First-principles data

formula & symmetry & system & functional & result & expt. \\
\hline
B2 VFe & - & - & GGA-PBEsol & magnetic moment per atom 0.4 μB per atom & net moment 0.41 μB/atom (roughly) \\
InAuS3 & C2/c & biaxial ε∥ = -2.4%, (100) plane & GGA-PBE & unit-cell edge length a 5.558 Å; lattice constant b 11.83 Å; unit-cell parameter c 7.234 Å; calculated density 6.040 g/cm3; nearest-neighbor distance averaged over all atoms 2.420 Å; minimum distance from In to its nearest neighbors 2.566 Å & - \\